Calculations on a 2D form of tungsten ditelluride (WTe₂) (uniaxial Δa/a_0 = -1.5%, with a the shortest lattice vector) with SCAN yield a calculated E_gap of 1.28 eV. With DFT-PBEsol, we obtain for monoclinic hafnium oxide [#14] (at 7.5 GPa) an atomic volume of 11.0 Å3/atom. When HfO2 (P21/c) at ambient pressure is measured, the volume is 11.53 Å³/atom (diffraction).